DFT results

r²SCAN predicts that FeCr3Mo2 (space group R-3m) has a lattice parameter a of 4.693 angstrom, a unit-cell parameter c of 11.88 angstrom, a mass density of 8.878 g/cm^3, a mean NN distance of 2.492 angstrom and an average bond length from Cr to its 6 closest atoms of 2.364 angstrom.
r²SCAN predicts that Pd3NaGe2 (space group Imma) has a lattice parameter a of 7.295 angstrom, a cell length b of 9.993 angstrom and a unit-cell parameter c of 5.808 angstrom.
PBEsol gives Pt2Si (space group I4/mmm) a lattice parameter a of 3.930 angstrom and a unit-cell parameter c of 5.940 angstrom. As measured, Pt2Si (I4/mmm) has a = 3.933, c = 5.91 Å (α, ZrH2 type, at 34 at.% Si).
r²SCAN gives the point defect Cr_V in vanadium aluminum carbide MAX phase (1 in 16) a lattice parameter a of 2.882 angstrom, a unit-cell parameter c of 13.07 angstrom, an average distance from the dopant site to its 3 nearest neighbors of 1.982 angstrom and a relative change in volume per atom of -0.435 %.
r²SCAN gives the point defect Cd_Sb in BiSc4Sb2 (space group I-42d) (1 in 8) a lattice parameter a of 8.775 angstrom, a unit-cell parameter c of 8.707 angstrom, an average distance from the dopant site to its 8 nearest neighbors of 3.026 angstrom and a relative change in volume per atom of 0.055 %.
PBEsol predicts that the point defect P_S in hafnium disulphide (space group I41/amd) (1 in 16) has a lattice parameter a of 7.181 angstrom, a unit-cell parameter c of 10.26 angstrom, an average distance from the dopant site to its 3 nearest neighbors of 2.562 angstrom and a relative change in volume per atom of -0.698 %.
r²SCAN gives ordered Sn0.375Ge0.625 (space group Pmm2) a lattice parameter a of 4.237 angstrom, a cell length b of 8.515 angstrom and a unit-cell parameter c of 6.047 angstrom.
r²SCAN predicts that the point defect Cd_Cu (site 1 of 2) in kesterite-type CZGS (1 in 8) has a lattice parameter a of 5.379 angstrom, a unit-cell parameter c of 10.61 angstrom, an average distance from the dopant site to its 4 nearest neighbors of 2.505 angstrom and a relative change in volume per atom of 3.579 %.
r²SCAN gives Fe substituting for Ru in NbRu2Cu (space group P4/mmm) (1 in 16) (remark: doubtful: the cells may be in different spin or electronic states, so their differences needn't come from the stated change) a lattice parameter a of 3.943 angstrom, a unit-cell parameter c of 3.602 angstrom, an average distance from the dopant site to its 12 nearest neighbors of 2.707 angstrom and a relative change in volume per atom of 0.058 %.
r²SCAN predicts that Ga6Hf10C (space group P-31m) has a lattice parameter a of 7.969 angstrom and a unit-cell parameter c of 5.683 angstrom.
r²SCAN predicts that YLa2Mg (space group C2/m) has a lattice parameter a of 7.620 angstrom, a cell length b of 7.619 angstrom and a unit-cell parameter c of 9.843 angstrom.
r²SCAN predicts that NaAuSe2 (space group P21/c) has a lattice parameter a of 7.007 angstrom, a cell length b of 8.466 angstrom, a unit-cell parameter c of 6.780 angstrom, a mass density of 6.456 g/cm^3, a mean NN distance of 2.601 angstrom and a β (conventional cell) of 104.8 deg. Experiment gives it a = 6.991, c = 6.724 Å (single crystal, 296 K, single-crystal X-ray diffraction, on the paper's own axes).
r²SCAN predicts that the point defect Cl_O (site 1 of 2) in paramontroseite vanadium dioxide (1 in 16) has a lattice parameter a of 9.666 angstrom, a cell length b of 2.896 angstrom, a unit-cell parameter c of 4.928 angstrom, an average distance from the dopant site to its 3 nearest neighbors of 2.359 angstrom and a relative change in volume per atom of 8.764 %.
r²SCAN gives Al substituting for In in TiAuIn2 (space group P4/mmm) (1 in 16) a lattice parameter a of 4.308 angstrom, a unit-cell parameter c of 4.082 angstrom, an average distance from the dopant site to its 12 nearest neighbors of 2.931 angstrom and a relative change in volume per atom of -1.002 %.
r²SCAN predicts that BaPdGaGe2 (space group Fmm2) has a lattice parameter a of 6.459 angstrom, a cell length b of 6.454 angstrom, a unit-cell parameter c of 10.49 angstrom, a mass density of 6.968 g/cm^3, a mean NN distance of 2.731 angstrom and an average bond length from Ga to its 5 closest atoms of 2.712 angstrom.
r²SCAN gives SnGaAu3 (space group P21/m) a lattice parameter a of 5.517 angstrom, a cell length b of 4.181 angstrom, a unit-cell parameter c of 8.813 angstrom, a mass density of 12.78 g/cm^3, a mean NN distance of 2.668 angstrom and a β (conventional cell) of 94.73 deg.
r²SCAN predicts that the point defect Rh_Ni in rhombohedral NiLaO3 (25% Rh) has a lattice parameter a of 5.552 angstrom, a unit-cell parameter c of 13.14 angstrom, an average distance from the dopant site to its 6 nearest neighbors of 1.992 angstrom and a relative change in volume per atom of 5.184 %.
HSE06 predicts that InSbS3Se (space group P1) has a lattice parameter a of 6.034 angstrom, a cell length b of 6.147 angstrom, a unit-cell parameter c of 6.543 angstrom, a mass density of 3.705 g/cm^3, a mean NN distance of 2.390 angstrom and an average bond length from Sb to its 4 closest atoms of 2.379 angstrom.
r²SCAN predicts that the point defect P_Se in CrCsSe2 (space group R-3m) (1 in 14) has a lattice parameter a of 3.899 angstrom, a unit-cell parameter c of 23.98 angstrom, an average distance from the dopant site to its 3 nearest neighbors of 2.426 angstrom and a relative change in volume per atom of -0.472 %.
r²SCAN gives Cu3SbTe4 (space group I-42m) a lattice parameter a of 6.077 angstrom and a unit-cell parameter c of 12.09 angstrom.
r²SCAN gives the point defect Zr_Al (6-fold site) in δ-Al3Pd2 (3.7% Zr) a lattice parameter a of 4.248 angstrom, a unit-cell parameter c of 5.163 angstrom, an average distance from the dopant site to its 6 nearest neighbors of 2.666 angstrom and a relative change in volume per atom of 1.493 %.
r²SCAN predicts that the point defect Sc_Ca (12-fold site) in Ca2AsH (space group Cmcm) (1 in 16) has a lattice parameter a of 4.094 angstrom, a cell length b of 12.52 angstrom, a unit-cell parameter c of 6.481 angstrom, an average distance from the dopant site to its 2 nearest neighbors of 2.040 angstrom and a relative change in volume per atom of -1.592 %.
r²SCAN gives CoFeTi2Sb2 (space group R3m) (remark: doubtful) a lattice parameter a of 4.172 angstrom and a unit-cell parameter c of 20.61 angstrom.
PBEsol predicts that AuScOSe (space group P21) has a lattice parameter a of 5.426 angstrom, a cell length b of 5.416 angstrom and a unit-cell parameter c of 10.53 angstrom.